Computed values

Calculations on double perovskite barium calcium tungstate (space group Fm-3m) with HSE06@PBE yield a computed band gap of 4.6 eV. When Ba2CaWO6 (I4/m) is measured, the optical gap is 3.6 eV (at room temperature, from the onset of optical absorption). With PBE, we obtain for Ir3 La1 Si2 (space group P6/mmm) ((0001)-plane biaxial strain: -1%) a lattice constant a of 5.600 Å, a lattice constant c of 3.716 Å, a density of 12.69 g/cm³, a mean distance to the nearest neighbour of 2.591 Å, a shortest distance from La to its first shell of neighbours of 3.233 Å and a longest distance from La to its first shell of neighbours of 3.716 Å. With PBE+rVV10L, we obtain for VCr3C4 (space group Pmmm) (remark: doubtful: it includes the strain energy of another functional's geometry) an energy of formation of 0.0 eV per atom. Calculations on pyrargyrite silver thioantimonite (space group R3c) ((0001)-plane biaxial strain: -0.8%) with PBEsol yield a strain normal to the (0001) plane of 1.403 %. Calculations on Ge2 Si1 Sn1 (space group P2) with PBE yield a density of states within about 0.2 eV of the Fermi level of 0.435 states/eV per atom and a mean Fermi velocity of 10.02 10⁵ m/s. With PBEsol, we obtain for Ge1 Ru4 Si3 (space group R3) (remark: without LO-TO splitting) a top optical phonon of 435 cm⁻¹. With SevenNet-0+D3(BJ) (machine-learned potential), we obtain for ScGaAl2N4 (space group P-42m) (remark: without LO-TO splitting) a top optical phonon of 718 cm⁻¹. With r²SCAN, we obtain for As5 Ga3 In2 (space group Imm2) ((001)-plane biaxial strain: -1.6%) a volume of 25 Å³ per atom. With PBEsol, we obtain for Fe1 Mn1 Ni3 Pd3 (space group Pmmm) (pressurized to 1.5 GPa) a lattice constant a of 3.650 Å, a lattice constant b of 3.685 Å, a lattice constant c of 7.399 Å, a density of 10.11 g/cm³, a mean distance to the nearest neighbour of 2.539 Å and a shortest distance from Pd to its first shell of neighbours of 2.532 Å. Calculations on Al1 Ga2 N3 (space group Cc) (uniaxially strained by -1% along [100]) with PBE0@PBE yield a computed smallest direct gap of 4.478 eV. When Al1 Ga2 N3 (alloy, P63mc) is measured, the band gap is 4.09 eV (film, photoluminescence peak). Calculations on anti-Ruddlesden-Popper Ca4Sb2O (space group I4/mmm) (-1% biaxial strain in the (001) plane) with PBE+D4 yield a computed smallest direct gap of 1.150 eV. Calculations on α-Al2O3 (space group R-3c) (-3.6% biaxial strain in the (0001) plane, other dimensions held) with PBE yield a computed smallest direct gap of 6.761 eV. Measurements on unstrained Al2O3 (sapphire, R-3c) find a band gap of 9.0 eV (300 K). Calculations on strontium stannate (SrSnO3) (space group R-3) (uniaxially strained by -3% along [0001]) with PBEsol yield an energy relative to the unstrained cell of 5.300 meV/atom and a uniaxial stress, positive in tension of -3.698 GPa. With PBEsol, we obtain for Hf1 O8 Sn3 (space group I-42m) a computed band gap of 1.8 eV. With PBE, we obtain for Hf1 O8 Si2 Ti1 (space group Pm) ((001) biaxial strain, ε_∥ = -3%, ε_⊥ = 0) a computed band gap of 1.8 eV. With PBE, we obtain for Co3 Ir2 (space group Immm) ((001)-plane biaxial strain: -1.5%) a density of states within about 0.2 eV of the Fermi level of 1.286 states/eV per atom, a spin polarisation near the Fermi level of -25.66 %, a largest spin moment on one atom of 1.631 μB, an energy relative to the unstrained cell of 8.529 meV/atom and a mean in-plane stress, positive in tension of -7.202 GPa. With PBEsol, we obtain for C2 W1 Zr1 (space group P-6m2) ((0001)-plane biaxial strain: -1%) a lowest optical phonon at the zone centre (negative if imaginary) of 145.1 cm⁻¹. Calculations on C2 Nb1 Y1 (space group R-3m) with r2SCAN+SOC yield a density of states at the Fermi level of 0.150 states/eV per atom. With PBEsol, we obtain for C1 Hf1 N1 Nb1 (space group P3m1) an energy of formation of -0.9 eV per atom. Calculations on Al2 Ga2 In1 P5 (space group R3m) ((11-20)-plane biaxial strain: +1.5%) with PBEsol yield a volume of 22 Å³ per atom. With PBEsol, we obtain for C2 Si1 Zr1 (space group R3m) (cell parameters taken from TiSiC2) a mean electron mass of 0.43 electron masses. Calculations on Ca2AuAs (space group Fm-3m) (+1.5% biaxial strain in the (110) plane) with CHGNet 0.3.0 (machine-learned potential) (remark: without LO-TO splitting) yield a top optical phonon of 144 cm⁻¹. With LDA, we obtain for O9 Pb3 Ti2 Zr1 (space group Cmmm) (remark: doubtful: it includes the strain energy of another functional's geometry) an energy of formation of -2.6 eV per atom. With PBE, we obtain for Cs3ZnCl5 (space group I4/mcm) (remark: doubtful: it includes the strain energy of another functional's geometry) an energy of formation of -1.8 eV per atom. Calculations on cobalt(II) selenide (CoSe) (space group P6_3/mmc) with PW91 (remark: doubtful) yield a net moment of 0.1 μB per atom. Calculations on CdHgMg2Se4 (space group Pmm2) (+4.5% shear strain between [010] and [100]) with PBEsol+D3 yield a computed band gap of 0.7 eV. Calculations on Mo1 O12 W3 (space group P4) with SCAN (remark: doubtful) yield a mean electron mass of 0.26 electron masses. With PBE, we obtain for Co8 Mo1 Nb2 Ti1 (space group P-4m2) a lattice constant a of 4.722 Å, a lattice constant c of 6.677 Å, a density of 8.933 g/cm³, a mean distance to the nearest neighbour of 2.483 Å, a shortest distance from Nb to its first shell of neighbours of 2.721 Å and a longest distance from Nb to its first shell of neighbours of 2.925 Å. Calculations on Mo1 W1 (space group Cmmm) with PET-OMAD-S (machine-learned potential) yield an energy of formation of 0.0 eV per atom. With PBE+D3(BJ), we obtain for Al3 As1 P2 (space group Imm2) (cell parameters taken from Ga3P2As) a computed smallest direct gap of 1.531 eV. Calculations on Pb1 Pt2 S2 Te1 (space group P-4m2) ((100) biaxial strain, ε_∥ = +1.6%, ε_⊥ = 0) with PET-OMAD-S (machine-learned potential) yield an energy relative to the unstrained cell of 4.464 meV/atom and a mean in-plane stress, positive in tension of 1.738 GPa. Calculations on Na6 O8 Sn1 W1 (space group P2) ((001) biaxial strain, ε_∥ = +2.4%, ε_⊥ = 0) with PBEsol yield a mean distance to the nearest neighbour of 2.103 Å, a shortest distance from O to its first shell of neighbours of 1.845 Å and a longest distance from O to its first shell of neighbours of 2.438 Å.